First-principles data

Task: estimate the revPBE result for gallium trichloride in C2/m, no. 12 (remark: it relaxed far from the starting structure).
Answer: volume 55 Å³/atom
In experiments on it, the volume is 29.31 Å³/atom (diffraction).

Q: What does rVV10 give for Sc₃CrO₆ in R3̄, no. 148?
A: The volume is 12 Å³/atom.

Task: estimate the revPBE result for Sm₄GaSbS₉ in Aea2, no. 41.
Answer: volume 24 Å³/atom
Experiment gives it a volume of 22.52 Å³/atom (293 K, diffraction).

Q: What does hybrid DFT (HSE06) give for sodium metasilicate in Cmc2₁, no. 36?
A: The volume is 13 Å³/atom.
Experiment gives it a volume of 12.58 Å³/atom (diffraction).

Task: estimate the PET-OMATPES (a learned potential that was trained on r2SCAN), at its own relaxed structure and not DFT's result for Li3N in P6/mmm.
Answer: volume 11 Å³/atom
Measurements on Li3N (P6/mmm) find a volume of 11.36 Å³/atom (diffraction).

Q: What does OFR2 give for thallium(I) sulfide in R3, no. 146?
A: The volume is 29 Å³/atom.
As measured, it has a volume of 28.71 Å³/atom (diffraction).

Q: What does DFT (r2SCAN) give for Ba₂YInTe₅ in Cmc2₁, no. 36?
A: The volume is 37 Å³/atom.
Measurements on it find a volume of 35.49 Å³/atom (153 K, diffraction).

Task: estimate the HSE06+D3 result for uranium diboride in P6/mmm, no. 191.
Answer: volume 11 Å³/atom
As measured, UB2 (P6/mmm) has a volume of 11.28 Å³/atom (diffraction).

Task: estimate the HSE06+D3 result for ErPt3 in Pm-3m.
Answer: volume 16 Å³/atom
In experiments on it, the volume is 16.63 Å³/atom (diffraction).

Task: estimate the MACE-MPA-0 (a learned potential that was trained on PBE), at its own relaxed structure and not DFT's result for Mo₅Ge₃ in P6₃/mcm, no. 193.
Answer: volume 15 Å³/atom

Q: What does revPBE give for BaCuSeF in P4/nmm, no. 129?
A: The volume is 22 Å³/atom.

Q: What does revPBE give for cerium phosphate in P2₁/c, no. 14?
A: The volume is 13 Å³/atom.
When it is measured, the volume is 12.45 Å³/atom (diffraction).